First-principles data

MS-PBEl predicts that SrCO₃ (C2/m) has an enthalpy of formation of -2.22 eV per atom. In the lab, SrCO3 (Pnma) shows a formation enthalpy of -1218.4 kJ/mol, or -2.5255 eV/atom (298 K).

DFT-r2SCAN predicts that ordered In₀.₈Ga₀.₂Sb (Imm2) (+1.2% biaxial strain in the (001) plane) has an a-axis length of 4.640 angstrom, a lattice constant b of 23.16 angstrom, a lattice parameter c of 6.379 angstrom, a density ρ of 5.512 g/cm³, an average nearest-neighbor distance of 2.778 angstrom and a smallest first-neighbour distance of antimony of 2.675 angstrom.

BEEF-vdW gives TiCoSi (P4/nmm) (at 15 GPa) a lowest q = 0 optical phonon frequency ν_opt (minus sign if imaginary) of 177.7 cm⁻¹.

DFT-PBEsol gives SrFe₂SiP (I4mm) (on the lattice of CaFe2SiP) a density of states within about 0.2 eV of the Fermi energy of 0.676 states/eV per atom.

BEEF-vdW predicts that MoNbCu3Al3 (P4mm) has a density of states within about 0.2 eV of the Fermi energy of 0.690 states/eV per atom.

DFT (LDA) gives W2Cu (Fmmm) (on the lattice of W2Ag) a density of states within about 0.2 eV of the Fermi energy of 0.678 states/eV per atom and a ⟨vF⟩ of 4.978 10⁵ m/s.

rVV10 gives CaMgK₂I₆ (Pm) (on the lattice of CaMgTl2I6) a calculated direct band gap of 2.679 eV.

HISS gives PtPdZn (I4mm) a density of states within about 0.2 eV of the Fermi energy of 0.253 states/eV per atom and a ⟨vF⟩ of 11.60 10⁵ m/s.

rVV10 gives SnSTe (C2/m) (+1.6% biaxial strain in the (100) plane) a density of states within about 0.2 eV of the Fermi energy of 0.396 states/eV per atom, an elastic strain energy of 3.293 meV per atom and a half-trace of the in-plane stress tensor (compression negative) of 1.026 GPa.

DFT-r2SCAN gives Ca₄TeSI₂ (P2/m) (on the lattice of Ba4TeSI2) an average nearest-neighbor distance of 3.185 angstrom and a mean distance between the calcium site and the 6 closest atoms of 3.443 angstrom.

DFT-PBEsol gives Ga3AlBAs5 (R3m) (on the lattice of Ga3AlBP5) (remark: without LO-TO splitting) an ω_max(Γ) of 681 cm⁻¹.

DFT-r2SCAN gives Cs₃K₂AuSb₂ (R-3m) (remark: without LO-TO splitting) an ω_max(Γ) of 160 cm⁻¹.

PET-OMAD-S (machine-learned potential) gives CdInBiTe (R3m) an enthalpy of formation of -0.14 eV per atom.

MACE-MPA-0 (machine-learned potential) predicts that ilmenite ZnSnO₃ has an enthalpy of formation of -1.67 eV per atom.

MACE-MPA-0 (machine-learned potential) predicts that InGa₂AlSb₄ (Amm2) (-1% biaxial strain in the (100) plane) has a lowest q = 0 optical phonon frequency ν_opt (minus sign if imaginary) of 41.11 cm⁻¹.

DFT-r2SCAN gives SiO₂ (Cc) (+1.6% biaxial strain in the (010) plane) (remark: without LO-TO splitting) an ω_max(Γ) of 1248 cm⁻¹. Experiment gives unstrained SiO2 (P42/mnm) a highest zone-centre phonon of 966.2 cm⁻¹ (Raman).

DFT-PBEsol predicts that ScInAl₂O₆ (P-3m1) has a harmonic mean of the directional hole effective masses of 1.566 m_0, a Voigt–Reuss–Hill shear modulus of 96.96 GPa, a Young's modulus E in the Hill approximation of 250.5 GPa, a C11 of 310.9 GPa and a C12 of 150.3 GPa.

DFT-PBEsol gives InGa₃Al₂N₆ (P-4m2) a Voigt–Reuss–Hill shear modulus of 95.85 GPa, a Young's modulus E in the Hill approximation of 244.6 GPa, a C11 of 344.5 GPa, a C12 of 56.94 GPa and a C13 of 145.8 GPa.

DFT-r2SCAN predicts that Cr₄Ru (I4/m) (+1% biaxial strain in the (001) plane) has a density of states within about 0.2 eV of the Fermi energy of 1.088 states/eV per atom, an elastic strain energy of 3.908 meV per atom and a half-trace of the in-plane stress tensor (compression negative) of 5.119 GPa.

SevenNet-l3i5 (machine-learned potential) gives TiPt₂Ni (P4/mmm) (remark: without LO-TO splitting) an ω_max(Γ) of 224 cm⁻¹.

BEEF-vdW predicts that Cd₅STe₂Se₂ (P1) has an enthalpy of formation of -0.55 eV per atom.

r2SCAN+SOC gives Si₂CGe (P3m1) (+1.6% biaxial strain in the (0001) plane) an average volume per atom of 15.6 Å^3/atom.

DFT-PBEsol gives GaO (Immm) (+4.5% biaxial strain in the (001) plane) an elastic strain energy of 35.85 meV per atom and a half-trace of the in-plane stress tensor (compression negative) of 9.540 GPa.

DFT-PBEsol predicts that La2RuP (Amm2) has a Hill-averaged Poisson ratio of 0.355, a longitudinal wave speed cL in a polycrystal of 3.782 km/s, a polycrystalline transverse sound velocity of 1.795 km/s and an elastic Debye temperature θD of 211.8 K.

DFT-r2SCAN predicts that K₂CdSnS₄ (C2) has an a-axis length of 9.609 angstrom, a lattice constant b of 8.916 angstrom, a lattice parameter c of 7.185 angstrom, a density ρ of 3.168 g/cm³, an average nearest-neighbor distance of 2.612 angstrom and a β (conventional cell) of 131.8 °. Experiment gives K2CdSnS4 (monoclinic) a density of 3.209 g/cm³ (X-ray density).

DFT-PBEsol predicts that RbSnP (R3m) has a harmonic mean of the directional hole effective masses of 0.273 m_0, a Voigt–Reuss–Hill shear modulus of 19.67 GPa, a Young's modulus E in the Hill approximation of 48.72 GPa, a C11 of 64.47 GPa and a C12 of 19.68 GPa.

TASK gives ordered Sc₀.₈₇₅Ga₀.₁₂₅N (I4/mmm) (on the lattice of Sc7InN8) a calculated VBM–CBM gap of 1.06 eV.

AM05 gives ScNbO₄ (Cmc2₁) (+1.6% biaxial strain in the (001) plane) an elastic strain energy of 5.762 meV per atom and a half-trace of the in-plane stress tensor (compression negative) of 4.446 GPa.

DFT-r2SCAN predicts that KHBr₂ (P6₃/mmc) has an electron effective mass of 0.44 m_0.

MN12-SX gives LiSr₂NSe (P4/mmm) (on the lattice of LiSr2NTe) a calculated VBM–CBM gap of 1.18 eV.

PET-OMAD-S (machine-learned potential) predicts that AlBN₂ (Pmn2₁) has a K0 of 255 GPa.

HSEsol predicts that Y₂Ir₆B (Fm-3m) has an average volume per atom of 14.8 Å^3/atom.